First-principles data

r²SCAN run on TlRuLa3 (No. 176) finished: V/N = 30 Å³ per atom
r²SCAN run on Sn2PtHf6 (No. 189) finished: V/N = 21 Å³ per atom
r2SCAN+rVV10 run on V8MgO20 (No. 6) finished: V/N = 12 Å³ per atom
HSE06 run on Nb4In3Bi8SbO28 (No. 10) finished: V/N = 14 Å³ per atom
r2SCAN+rVV10 run on Al2AuSc (No. 63) finished: V/N = 18 Å³ per atom
r2SCAN+U run on 4H-MnSrO3 finished: V/N = 12 Å³ per atom [experiment: volume 11.64 Å³/atom (diffraction)]
r²SCAN run on Sn16Be15IrAs32 (No. 1) finished: V/N = 22 Å³ per atom
r²SCAN run on LiZrSb (P4/nmm) finished: V/N = 24 Å³ per atom
PBEsol run on Fe2VAl (Fm-3m) finished: V/N = 11 Å³ per atom
r2SCAN+D4 run on Bi3O2Se3 (No. 139) finished: V/N = 23 Å³ per atom
vdW-DF-cx run on PbBi2Se4 (R-3m) finished: V/N = 28 Å³ per atom
HSEsol run on AgCaO2 (No. 12) finished: V/N = 13 Å³ per atom